Computed values

When 3C-SiC (space group F-43m) is calculated with G0W0 with the Wannier-Mott model (from r2SCAN) (remark: estimated for the indirect exciton, with the direct one at 5.95 eV, and with the binding by the Wannier-Mott model), the theoretical optical gap by G0W0 and the Bethe-Salpeter equation is 2.50 eV. As measured, it has a band gap of 2.3 eV (β (cubic, 3C)).

We ran HSE06 on rhombohedral GdBiFe2O6 (space group R3) and found that its theoretical least direct gap is 3.34 eV and its theoretical band gap with spin-orbit coupling is 3.06 eV. Experiment gives GdBiFe2O6 (alloy, Pnma) a band gap of 1.8 eV (UV-vis absorption).

When cubic Na3Re4O12 (space group Im-3) is calculated with r²SCAN, the shear modulus is 109 GPa and the Young's modulus is 268 GPa.

When monoclinic ordered Hg0.25Zn0.75Sb2 (space group P2_1) (temperature: 300) is calculated with r2SCAN+rVV10, the lattice thermal conductivity along c at 300 K by the Boltzmann equation in r2SCAN is 2.22 W/(m K).

When a monoclinic ordered NaIn0.5Al0.5Sn2(110) slab (space group P2_1) is calculated with r2SCAN+rVV10, the surface energy is 0.62 J/m².

We ran r²SCAN on orthorhombic Te2Se (space group P2_12_12) and found that its formation energy is 0.02 eV per atom.

When monoclinic Ag2ZnGeTe4 (space group Pc) is calculated with Boltzmann equation in r2SCAN+rVV10, the share of the lattice thermal conductivity that is tunnelling between modes at 300 K by the Boltzmann equation in r2SCAN is 11.14 %, the ratio of the best direction's lattice thermal conductivity to the worst's at 300 K by the Boltzmann equation in r2SCAN is 1.21, the lattice thermal conductivity in its worst direction at 300 K by the Boltzmann equation in r2SCAN is 0.83 W/(m K), the mean width of the phonons, as a share of their frequency, at 300 K by the Boltzmann equation in r2SCAN is 4.24 % and the mean lattice thermal conductivity at 300 K by the Boltzmann equation in r2SCAN is 0.93 W/(m K).

We ran GGA-PBEsol on rhombohedral TiNb4O5 (space group R-3m) and found that its shear modulus is 151 GPa and its Young's modulus is 378 GPa.

We ran r²SCAN on ZrTa2N (space group P4/nmm) and found that its density is 12.59 g/cm³, its energy above competing phases is 36 meV/atom, its cohesive energy is 7.54 eV/atom and its states at Fermi level is 0.62 per eV per atom.

When monoclinic As2TeS2 (space group C2) is calculated with r2SCAN+rVV10, the volume is 29.1 Å³ per atom.

When orthorhombic Ti2Ta2O9 (space group Cmmm) is calculated with r²SCAN, the magnetic moment is 0.00 μB per atom.

We ran PBEsol, with HSE06's band energies on tetragonal AlBP2 (space group I-42d) (carriers: electrons) and found that its acoustic phonons' share of the electrons' resistance, to the nearest 5% is 25 %, its electrons' density-of-states mass on HSE06's bands is 0.36 mₑ and its valley factor of the electrons is 1.1.

When orthorhombic PbSn5O12 (space group Cmmm) is calculated with an optimally tuned hybrid (PBE-based), the tuned share of exact exchange at short range is 25.3 % and the spread of the Wannier function that it's tuned on is 0.88 Å².

When monoclinic Ba2Sr(BO3)2 (space group C2/c) is calculated with r2SCAN0 (remark: without LO-TO splitting), the highest zone-center phonon is 1281 cm⁻¹.

We ran r²SCAN on Mg2Hf3N5 (space group R-3m) and found that its formation energy is -1.74 eV per atom.

When monoclinic Pb2CdMnS2Br4 (space group C2/m) is calculated with r2SCAN+U+rVV10, the density is 6.05 g/cm³.

When trigonal LiSc7B8O4 (space group P-3m1) is calculated with r²SCAN, the formation energy is -1.71 eV per atom.

We ran r2SCAN+U with the gap of HSE06, with independent particles on tetragonal CuAu2O4 (space group I4_1/a) and found that its film's extinction coefficient k at 193 nm is 1.68 and its film's refractive index n at 193 nm is 2.05.

When Pt3S2 (space group R-3m) is calculated with r2SCAN+rVV10, the density is 10.08 g/cm³, the energy above competing phases is 569 meV/atom, the cohesive energy is 4.75 eV/atom and the states at Fermi level is 0.47 per eV per atom.

We ran r2SCAN+rVV10 on monoclinic TlBi2SbTe2I6 (space group C2) and found that its formation energy is -0.41 eV per atom.

We ran r2SCAN+rVV10 on Hg8Mo3O13 (space group P-1) and found that its magnetic moment is 0.00 μB per atom.

When a tetragonal Mg2SnAs2Se(116) slab (space group I-4m2) is calculated with r²SCAN, the surface energy is 0.60 J/m².

We ran HSE06 on monoclinic ordered Rb0.75K0.25BaTiNbO6 (space group Cm) and found that its theoretical band gap is 3.83 eV.

We ran r²SCAN on an orthorhombic ordered LaTa0.5Nb0.5ON2(010) slab (space group Pmn2_1) and found that its ionization energy is 4.86 eV.